Compound  Space group  Case  Theory  Remark  Result  experiment
Ca2Pd2Cu  C2/m  -  r2SCAN+rVV10  -  density of states within about 0.4 eV of the Fermi level 0.336 states/eV per atom  -
MgCu8In3  P3m1  In-site Pb (Pb_In) (next to 12 Cu, 3 In and 1 Mg), 1 of 9 replaced  r2SCAN+SOC  -  density of states within about 0.4 eV of the Fermi level 0.234 states/eV per atom  -
V7Zn  R-3m  Zn-site Mg (Mg_Zn), 1 of 4 replaced  HSE06  -  density of states within about 0.4 eV of the Fermi level 0.754 states/eV per atom  -
TaW6Mo  Cmmm  neutral Ta vacancy, 32-atom cell  PBEsol  -  density of states within about 0.4 eV of the Fermi level 0.492 states/eV per atom  -
HfNb2Ti3C6  C2/m  neutral Ti vacancy defect (Vac_Ti) (site 1 of 2), 36-atom supercell  HSE06  -  density of states within about 0.4 eV of the Fermi level 0.179 states/eV per atom  -
CaCu2Si  P63/mmc  Cu-site Zn (Zn_Cu), 1 of 16 replaced  r²SCAN  doubtful  density of states within about 0.4 eV of the Fermi level 0.309 states/eV per atom  -
SrCu2O3  Cmmm  Cu-site Sc (Sc_Cu), 1 of 12 replaced  BEEF-vdW  -  density of states within about 0.4 eV of the Fermi level 0.311 states/eV per atom  -
La8P3NTe4  R-3m  neutral Te vacancy (site 2 of 2), 32-atom cell  HSE06  -  density of states within about 0.4 eV of the Fermi level 0.384 states/eV per atom  -
Nb6WIr  Amm2  -  r2SCAN+SOC  -  density of states within about 0.4 eV of the Fermi level 0.650 states/eV per atom  -
NiCo  P2/m  -  BEEF-vdW  -  density of states within about 0.4 eV of the Fermi level 1.158 states/eV per atom; spin polarisation near the Fermi level -71.64 %; largest spin moment on one atom 1.700 μB  NiCo (alloy, Fm-3m): ordered moment 1.8 μB (for Co, neutron diffuse scattering)
BiSbAs2  Pm  -  mBEEF  -  density of states within about 0.4 eV of the Fermi level 0.142 states/eV per atom  -
Y3Rh2AgIn3  P-62m  In-site Pb (Pb_In), dopant: Pb, 16.7%  MN15-L  -  density of states within about 0.4 eV of the Fermi level 0.560 states/eV per atom  -
Mn3Fe6Co2Ni4  P-1  -  r²SCAN  -  density of states within about 0.4 eV of the Fermi level 0.790 states/eV per atom; spin polarisation near the Fermi level -55.45 %; largest spin moment on one atom 3.400 μB  -
Cd2TaPd9  P4/mmm  -  r2SCAN+D3(BJ)-ATM  -  density of states within about 0.4 eV of the Fermi level 0.640 states/eV per atom  -
SrCaAg2  P4/mmm  Sr-site Y (Y_Sr), 1 of 8 replaced  HSE06  -  density of states within about 0.4 eV of the Fermi level 0.600 states/eV per atom  -
ZrGe  Pnma  -  r2SCAN+SOC  doubtful: the average over energy may be far from the value at the Fermi level itself, and can even change the other way  density of states within about 0.4 eV of the Fermi level 0.290 states/eV per atom  -
HfRuCoAl  F-43m  Ga substituting for Al, 1 in 8  MS-PBEl  -  density of states within about 0.4 eV of the Fermi level 0.148 states/eV per atom  -
Ta3Nb4CN6  I4mm  Sb substituting for Nb (site 3 of 4), 25% Sb  MS-PBEl  -  density of states within about 0.4 eV of the Fermi level 0.438 states/eV per atom  -
TiMo3Se8  P-6m2  -  r²SCAN  -  density of states within about 0.4 eV of the Fermi level 0.154 states/eV per atom  -
Ti6Sn2O  Fm-3m  neutral O vacancy defect (Vac_O), 36-atom supercell  PBEsol  -  density of states within about 0.4 eV of the Fermi level 1.158 states/eV per atom  -
B2 PdAl  Pm-3m  -  r2SCAN+rVV10  -  density of states within about 0.4 eV of the Fermi level 0.322 states/eV per atom  -
MgAgSe2O6  C2/m  -  HSEsol  -  density of states within about 0.4 eV of the Fermi level 0.176 states/eV per atom  -
Ta4GaTe4Se4  F-43m  Ga-site Pb (Pb_Ga), 1 of 4 replaced  r²SCAN  -  density of states within about 0.4 eV of the Fermi level 0.591 states/eV per atom  -
Fe3Ir8  C2/m  -  PBEsol  -  density of states within about 0.4 eV of the Fermi level 1.058 states/eV per atom; spin polarisation near the Fermi level 1.11 %; shear modulus (Hill average) 185.3 GPa; Young's modulus (Hill average) 460.7 GPa; largest spin moment on one atom 2.342 μB; Poisson's ratio (Hill average) 0.243  -